Computed values

We ran hybrid DFT (HSE06) on monoclinic CaFeO2Cl(100) surface [C2/m, No. 12] (14.1 Å thin film) (remark: not the ground state) and found that its computed band gap is 2.21 eV. We ran OFR2 on a Hf dopant on a Ti site in tetragonal TiRu2NiAl2 [P4mm, No. 99] (1 of 4 replaced) (remark: doubtful: it includes the strain energy of another functional's geometry) and found that its substitution energy is 0.28 eV. We ran DFT (r2SCAN) on orthorhombic InGaAlP3(110) surface [Cmc21, No. 36] (7.7 Å thin film) and found that its surface energy is 0.77 J/m2. When orthorhombic Hf2Au8Zn(010) surface [Immm, No. 71] (9.8 Å thin film) is calculated with N12, the computed band gap is 0.00 eV. When tetragonal Hf3ScGe4Sb4 [I4mm, No. 107] is calculated with TM (remark: doubtful), the density of states within about 0.4 eV of the Fermi level is 0.395 states/eV per atom. We ran DFT (r2SCAN) on tetragonal Ag2In2Sn [P4/mbm, No. 127] (remark: doubtful: it includes the strain energy of another functional's geometry) and found that its formation energy is 0.09 eV/atom. When hexagonal CdO [P63/mmc, No. 194] is calculated with OFR2, the density of states within about 0.2 eV of the Fermi level is 0.160 states/eV per atom and the mean Fermi velocity is 1.686 10⁵ m/s. We ran DFT-PBEsol on monoclinic Na6LaLuAs4 [C2/m, No. 12] and found that its elastic Debye temperature is 278.8 K and its hole mass (harmonic mean over directions) is 0.537 m_e. We ran hybrid DFT (HSE06) on monoclinic Bi5Sb7(010) surface [Cm, No. 8] (6.6 Å thin film) (remark: doubtful: it includes the strain energy of another functional's geometry) and found that its surface energy is 0.46 J/m2. When the neutral Pt vacancy in rhombohedral Hf2V3Pt [R-3m, No. 166] (24-atom cell, μi = μi(pure element)) is calculated with DFT-PBEsol, the formation energy is 5.58 eV. When a free-standing 2D crystal of monoclinic Hf3ZrSe6Te2 [Cm, No. 8] (2 monolayers) is calculated with r2SCAN+D3(BJ), the cleavage energy is 0.35 J/m2. When cubic BaPo(110) surface [Fm-3m, No. 225] (7.5 Å thin film) is calculated with hybrid DFT (HSE06), the mean distance to the nearest neighbour is 3.537 Å, the distance between the film's outermost nuclei is 5.091 Å and the shortest distance between two atoms is 3.481 Å. We ran r2SCAN+D3(BJ) on a free-standing 2D crystal of rhombohedral InSbSeTe2 [R-3m, No. 166] (2 monolayers) and found that its ionization potential is 4.90 eV. We ran HISS on a Sb dopant on a Cu site in tetragonal CuBS2 [I-42d, No. 122] (1 of 8 replaced) (remark: doubtful) and found that its computed widest gap near the Fermi level is 1.142 eV. In the lab, undoped CuBS2 (I-42d) shows a band gap of 3.61 eV (powder, UV-Vis diffuse reflectance). When triclinic Ir4Sb3AsTe4 [P1, No. 1] is calculated with DFT-PBEsol, the volume is 21.3 Å³/atom. When the neutral Al vacancy (2-fold site) in tetragonal FeAl5 [I4/mcm, No. 140] (periodic cell with 24 atoms) is calculated with DFT-PBEsol, the density of states within about 0.4 eV of the Fermi level is 0.626 states/eV per atom, the spin polarisation near the Fermi level is -11.69 %, the net spin moment of the cell is 1.643 μB and the largest spin moment on one atom is 0.616 μB. When monoclinic Cd2Zn2Se3Te [Pm, No. 6] is calculated with DFT (r2SCAN), the formation energy is -0.72 eV/atom. We ran HISS+SOC on orthorhombic TlCO2H(001) surface [Pnna, No. 52] (11.7 Å thin film) and found that its ionization potential is 7.55 eV. We ran hybrid DFT (HSE06) on a vanadium dopant on a Ti site (site 2 of 2) in tetragonal Zr2Ti4CrN7 [I4/mmm, No. 139] (5% V substitution) (remark: not the ground state; doubtful) and found that its net spin moment of the cell is 14.72 μB. When the (311) surface of L12 AuCu3 [Pm-3m] (6.7 Å film) is calculated with r2SCAN+SOC (remark: doubtful: it includes the strain energy of another functional's geometry), the surface energy is 1.62 J/m2. We ran DFT-PBEsol on the (11-20) surface of PdAu3Sn6 [P3m1] (9.0 Å film) (remark: doubtful) and found that its density of states within about 0.2 eV of the Fermi level is 0.344 states/eV per atom. We ran DFT-PBEsol on monoclinic Al2B2N3As(010) surface [Cm, No. 8] (6.6 Å thin film) and found that its electron affinity is 3.55 eV. When a slab model of the (100) surface of Mg2Ru2Sn (around 10 Å in thickness, indices relative to the ordered structure's axes, outermost Mg exchanged for Ag) is calculated with DFT-PBEsol, the magnetic moment is 0.10 μB/atom. We ran rMS-RPBEl on a Pt dopant on a Ga site in cubic Sc2AgGa [Fm-3m, No. 225] (1 of 8 replaced) and found that its density of states within about 0.4 eV of the Fermi level is 0.694 states/eV per atom. We ran DFT-PBEsol on a neutral In vacancy (4-fold site) in In3Ga3S8 [Imm2] (28-atom cell, from the pure elements) and found that its formation energy is -0.30 eV. When monoclinic LiCaGaN2 [P21/c, No. 14] is calculated with DFT-PBEsol, the volume is 11.6 Å³/atom. When a Sc dopant on a Zr site (site 2 of 4) in rhombohedral Zr4V3N7 [R3m, No. 160] (25% Sc substitution) is calculated with DFT (r2SCAN), the lattice constant a is 3.134 Å, the lattice constant c is 51.85 Å, the mean distance from the doped site to its 6 nearest neighbours is 2.225 Å and the change in volume per atom is -1.216 %. When a Mg dopant on a Sn site in CdSnP2 chalcopyrite (1 of 8 replaced) is calculated with DFT-PBEsol, the substitution energy is 0.77 eV. When tetragonal FePd2Ni5(100) surface [I4/mmm, No. 139] (3.6 Å thin film) is calculated with HSE12s (remark: doubtful: it includes the strain energy of another functional's geometry), the surface energy is 1.07 J/m2. When Cd substituting for Ga in Fr2AgGaF6 [Fm-3m] (1 in 4) is calculated with hybrid DFT (HSE06) (remark: doubtful: it includes the strain energy of another functional's geometry), the substitution energy is 4.08 eV. When a La dopant on an Y site in orthorhombic Y2Rh3PdGa4 [C222, No. 21] (1 of 6 replaced) is calculated with PET-OMat-S (machine-learned potential), the substitution energy is -0.05 eV. We ran DFT (LDA) on a neutral Zn-on-Ag antisite (site 2 of 3) in tetragonal La2Ag4ZnGa3 [P-4m2, No. 115] (periodic cell with 30 atoms) and found that its density of states within about 0.4 eV of the Fermi level is 0.614 states/eV per atom.